Computed values

FeMoO3 (C2/m) / r2SCAN+U / largest atomic moment: 3.71 μB / magnetisation: 0.38 T / lead of parallel spins over the best other order: -223.4 meV per magnetic atom
HfZn3 (Fm-3m), (331) surface / r2SCAN meta-GGA / surface energy: 1.1 J/m2
Ca$_{9}$La$_{3}$Ni$_{3}$Ti$_{5}$TaN$_{18}$ (Fmm2, No. 42) / r2SCAN meta-GGA / volume: 15 Å³/atom
Mn2FeCuN (P4/mmm), (111) surface / r2SCAN meta-GGA / work function: 5.0 eV
Sr$_{3}$VO$_{6}$ (Cmc2$_{1}$, No. 36) / a test of r2SCAN's magnetic order (no splitting calculated) (remark: not an altermagnet) / mean altermagnetic splitting in HSE06: 0.000 eV
Co$_{3}$MnF$_{12}$ (C2/c, No. 15) / r2SCAN+U / density: 3.98 g/cm³ / energy above competing phases: 20 meV/atom
LiNiAl$_{2}$O$_{4}$ (C2/m, No. 12) / r2SCAN+U / formation energy: -2.6 eV/atom
Li$_{8}$Mn$_{3}$Ge$_{4}$O$_{15}$ (P1, No. 1) / r2SCAN+U / magnetic moment: 0.0 μB/atom
Ge3Se4 (P21/m) / r2SCAN+rVV10 / formation energy: -0.2 eV/atom
MoRu3 (P-6m2) / r2SCAN meta-GGA / shear modulus: 151 GPa / Young's modulus: 391 GPa
C40 CrSi2 (P6222) / r2SCAN meta-GGA / formation energy: -0.2 eV/atom [expt.: formation enthalpy -23 kcal/mol (298 K)]
La$_{2}$O$_{3}$ (I$\bar{4}$3d, No. 220) / r2SCAN meta-GGA / formation energy: -3.3 eV/atom [expt.: La2O3 (A-type, P-3m1): formation enthalpy -1793.7 kJ/mol (298 K)]
Cr2SnTe5 (P21/m) / r2SCAN+rVV10 / volume: 27 Å³/atom
RhPtInSb (Pmma, No. 51) / r2SCAN+rVV10 / formation energy: -0.5 eV/atom
ordered Sn$_{0.25}$Ge$_{0.25}$Si$_{0.5}$ (I$\bar{4}$2d, No. 122) / r2SCAN meta-GGA / magnetic moment: 0.0 μB/atom
Mn2O3 (Pa-3) / r2SCAN+U / largest atomic moment: 3.90 μB / magnetisation: 1.76 T / size of the spin polarisation at Fermi level: 100 % / lead of parallel spins over the best other order: 22 meV per magnetic atom [expt.: Mn2O3 (Pbca): ordered moment 3.3 μB (for Mn, 2 K, neutron powder diffraction)]